Simulation summary

When triclinic Mn₃O₂(PO₄)₂ [P-1, no. 2] is calculated with r²SCAN+U (remark: the magnetic order is undecided), the maximum on-site magnetic moment is 3.34 μB, the saturation magnetization is 0.00 T and the energy by which FM order is favored over the best competing order is -19.7 meV per magnetic atom. When tetragonal CeCuOSe [P4/nmm, no. 129] is calculated with PBE, the maximum on-site magnetic moment is 0.85 μB, the saturation magnetization is 0.17 T, the magnitude of the spin polarization at the Fermi level is 100 % and the energy by which FM order is favored over the best competing order is 16 meV per magnetic atom. We ran r²SCAN on orthorhombic CdMn₃S₄ [Pmn2₁, no. 31] (remark: the magnetic order is undecided) and found that its maximum on-site magnetic moment is 4.20 μB, its saturation magnetization is 0.00 T and its energy by which FM order is favored over the best competing order is -121 meV per magnetic atom. When orthorhombic GdPtSi₂ [Immm, no. 71] is calculated with r²SCAN, the maximum on-site magnetic moment is 7.10 μB, the saturation magnetization is 0.00 T, the magnitude of the spin polarization at the Fermi level is 0.0 % and the energy by which FM order is favored over the best competing order is -7 meV per magnetic atom. We ran r²SCAN on hexagonal ThMgAl [P-62m, no. 189] (remark: the magnetic order is undecided) and found that its maximum on-site magnetic moment is 0.05 μB, its saturation magnetization is 0.02 T, its magnitude of the spin polarization at the Fermi level is 1 % and its energy by which FM order is favored over the best competing order is 0.5 meV per magnetic atom. We ran r²SCAN on hexagonal iron carbodiimide (FeCN₂) [P6₃/mmc, no. 194] and found that its maximum on-site magnetic moment is 3.36 μB and its saturation magnetization is 0.00 T. We ran r²SCAN+U on trigonal Rb₂LiFeF₆ [P-3m1, no. 164] and found that its maximum on-site magnetic moment is 4.06 μB, its saturation magnetization is 0.00 T and its energy by which FM order is favored over the best competing order is -1 meV per magnetic atom. In experiments on Mn2RhSn (I-4m2), the ordered moment is 3.47 μB (inverse tetragonal Heusler, for Mn, 1.8 K, powder neutron diffraction) and the saturation moment per atom is 0.4925 μB (inverse tetragonal Heusler, 1.8 K, SQUID magnetometry). We ran r²SCAN+rVV10 on tetragonal Mn2RhSn [I-4m2] and found that its maximum on-site magnetic moment is 3.85 μB, its saturation magnetization is 0.00 T, its magnitude of the spin polarization at the Fermi level is 0.0 % and its energy by which FM order is favored over the best competing order is -147 meV per magnetic atom. Experimentally, NiFe2O4 (inverse spinel, Fd-3m) has an ordered moment of 4.86 μB (for Fe, tetrahedral A site, neutron diffraction). Experimentally, NiFe2O4 (spinel, Fd-3m) has a saturation magnetisation of 0.34 T (298 K). When NiFe2O4 [Imma] is calculated with r²SCAN, the maximum on-site magnetic moment is 3.81 μB, the saturation magnetization is 0.32 T and the energy by which FM order is favored over the best competing order is -277 meV per magnetic atom. When hexagonal ScRuSn [P-62m, no. 189] is calculated with r²SCAN, the maximum on-site magnetic moment is 0.18 μB, the saturation magnetization is 0.02 T, the magnitude of the spin polarization at the Fermi level is 41 % and the energy by which FM order is favored over the best competing order is 0.0 meV per magnetic atom. We ran r²SCAN+U on Ba2CrNpO6 [Fm-3m] and found that its maximum on-site magnetic moment is 2.45 μB, its saturation magnetization is 0.08 T and its energy by which FM order is favored over the best competing order is -25.7 meV per magnetic atom. When tetragonal Cu₂CoMnS₄ [I-4, no. 82] is calculated with r²SCAN, the maximum on-site magnetic moment is 3.53 μB, the saturation magnetization is 0.00 T, the magnitude of the spin polarization at the Fermi level is 98 % and the energy by which FM order is favored over the best competing order is -32 meV per magnetic atom.